Simulation summary

Q: What does GGA-PBE give for rhombohedral InCrO₃ (space group R3c) (+2% biaxial strain in the (10-10) plane)?
A: The largest on-site spin moment is 2.431 μB, the strain-induced change in total energy is 6.687 meV/atom and the direction-averaged in-plane stress σip (positive for tension) is 5.144 GPa.
In the lab, InCrO3 (Pnma) shows an ordered moment of 2.5 μB (for Cr, at 1.5 K, by neutron diffraction, on a polycrystal).